GGA-PBEsol run on Au3VTe4 (space group P-43m) finished: atomic volume = 29 Å^3/atom
SevenNet-0 (machine-learned potential) run on Ga2BiSbO8 (space group Cmmm) finished: shear modulus (VRH average) = 71.32 GPa, VRH Young's modulus = 184.6 GPa, Poisson's ratio (Hill) = 0.294, longitudinal wave velocity of the polycrystalline aggregate = 5.908 km s⁻¹, isotropic aggregate V_S = 3.188 km s⁻¹, θ_D^el = 465.4 K
LDA run on TiAuIn (space group F4̄3m) finished: second-order elastic constant C44 = 60.17 GPa, Poisson's ratio (Hill) = 0.334, longitudinal wave velocity of the polycrystalline aggregate = 4.418 km s⁻¹, isotropic aggregate V_S = 2.204 km s⁻¹, θ_D^el = 272.3 K
vdW-DF3-opt2 run on InGaAl₆N₈ (space group P3m1) finished: atomic volume = 11 Å^3/atom
GGA-PBEsol run on Pb₃SeTe₂ (space group Immm) finished: calculated bandgap energy = 0.4 eV
LDA run on CdGaBiTe₂Se₂ (space group C2) (remark: doubtful: it includes the strain energy of another functional's geometry) finished: ΔH_f = -0.2 eV atom⁻¹
r2SCAN+D3(BJ)-ATM+SOC run on TaPd (space group P4/mmm) finished: atomic volume = 16 Å^3/atom
r²SCAN run on Ti₃Co₂Ag₃ (space group P6̄2m) finished: atomic volume = 15 Å^3/atom
GGA-PBEsol run on MgCd2O3 (space group P-3m1) finished: calculated bandgap energy = 0.6 eV
HSE06+D3 run on AuCOBr (space group Pmn2₁), on the lattice of CuCOBr finished: calculated bandgap energy = 3.5 eV
GGA-PBEsol run on In₃Ga₂P₂Sb₃ (space group R3m) finished: B_0 = 52 GPa
r2SCAN+rVV10 run on VNb2Rh3 (space group P4/mmm) finished: ΔH_f = -0.4 eV atom⁻¹
PET-OMat-S (machine-learned potential) run on rhombohedral perovskite LaAlO₃, +2.4% uniaxial strain along [1-100] finished: average κ_L at 300 K = 6.430 W/(m·K), κ_L (⊥ c, 300 K) = 6.076 W/(m·K), lattice contribution to the c-axis thermal conductivity at 300 K = 7.139 W/(m·K), directionally averaged lattice thermal conductivity at 300 K without isotope scattering = 6.434 W/(m·K); vs experiment: unstrained LaAlO3 (R-3c): thermal conductivity 9 W/(m K) (295 K), thermal conductivity 11.5 W/(m K) (295 K, dc heated bar)
PET-OMat-S+D3(BJ) (machine-learned potential) run on Be₂Cd₂HgSe₅ (space group R3m) finished: second-order elastic constant C44 = 14.64 GPa, Poisson's ratio (Hill) = 0.350, longitudinal wave velocity of the polycrystalline aggregate = 3.686 km s⁻¹, isotropic aggregate V_S = 1.772 km s⁻¹, θ_D^el = 206.4 K
r²SCAN run on AuAg₂ (space group Immm) finished: DOS near E_F (about ±0.2 eV) = 0.242 states/eV per atom, avg. Fermi velocity v_F = 12.87 10⁵ m/s, shear modulus (VRH average) = 29.98 GPa, VRH Young's modulus = 83.03 GPa, Poisson's ratio (Hill) = 0.385, longitudinal wave velocity of the polycrystalline aggregate = 3.486 km s⁻¹
GGA-PBEsol run on PdNi₂Ge₄ (space group R3̄m), +1.5% biaxial strain in the (0001) plane (remark: without LO-TO splitting) finished: highest Γ-point phonon frequency = 269 cm-1
r²SCAN run on PbSnSSe (space group R3m) (remark: doubtful: the cells may differ in a second way, such as a distortion that only some of them made, so their differences needn't come from the stated change; without LO-TO splitting) finished: highest Γ-point phonon frequency = 228 cm-1
LDA run on CaMg₃Se₄ (space group Pm3̄m) (remark: doubtful: it includes the strain energy of another functional's geometry) finished: mixing enthalpy with respect to Fm3̄m MgSe and Fm3̄m CaSe = 45.65 meV atom⁻¹
HSE12 run on YCuSTe (space group R-3m) finished: calculated bandgap energy = 2.3 eV
TM run on TiMo₅Ge₂ (space group P4̄m2) finished: atomic volume = 15 Å^3/atom
LDA run on C40 CrSi₂ (space group P6₂22) finished: atomic volume = 11 Å^3/atom; vs experiment: volume 12.02 Å³/atom (diffraction)
GGA-PBEsol run on Cd3N2 (space group P-3m1) (remark: without LO-TO splitting) finished: highest Γ-point phonon frequency = 326 cm-1
r²SCAN run on AuSn (space group Pnma) finished: atomic volume = 22 Å^3/atom; vs experiment: AuSn (P63/mmc): volume 22.35 Å³/atom (diffraction)
GGA-PBEsol run on Mg₃Sc₄Ta (space group P4/mmm) finished: calculated bandgap energy = 0.0 eV
rVV10 run on ZrWSSe₃ (space group P3m1) finished: calculated bandgap energy = 0.0 eV
LDA run on Na2HgBr3Cl (space group Amm2) finished: calculated bandgap energy = 1.8 eV
r²SCAN run on Cs₂Na₂Mg₄As₃P (space group I4mm), at 8 GPa finished: ε_s = 11
GGA-PBEsol run on ScGa₂Al₂N₅ (space group R3m), +1% biaxial strain in the (0001) plane finished: atomic volume = 12 Å^3/atom
r²SCAN run on V4NiPd (space group P2/m) finished: DOS near E_F (about ±0.4 eV) = 1.005 states/eV per atom
PET-OMAD-S (machine-learned potential) run on Cu₅AuGa₂ (space group I4/mmm) finished: shear modulus (VRH average) = 33.82 GPa, VRH Young's modulus = 93.45 GPa, Γ-point frequency of the computational cell's topmost phonon branch = 233.3 cm-1, Poisson's ratio (Hill) = 0.382, longitudinal wave velocity of the polycrystalline aggregate = 4.094 km s⁻¹, isotropic aggregate V_S = 1.791 km s⁻¹
GGA-PBEsol run on Mo₂CuC (space group P6₃/mmc) finished: second-order elastic constant C33 = 280.3 GPa, second-order elastic constant C44 = 101.7 GPa, Poisson's ratio (Hill) = 0.297, longitudinal wave velocity of the polycrystalline aggregate = 6.388 km s⁻¹, isotropic aggregate V_S = 3.431 km s⁻¹, θ_D^el = 490.3 K
r2SCAN+rVV10 run on CaMnBr5Cl (space group P1) finished: net magnetization = 0.4 Bohr magnetons per atom